DFT results

PBEsol gives 3R beta-CuCNS (R3m) (remark: without LO-TO splitting) a highest zone-center phonon of 2191 cm-1. Experiment gives it a highest zone-centre phonon of 2173 cm⁻¹ (3-layer polytype, powder, Raman).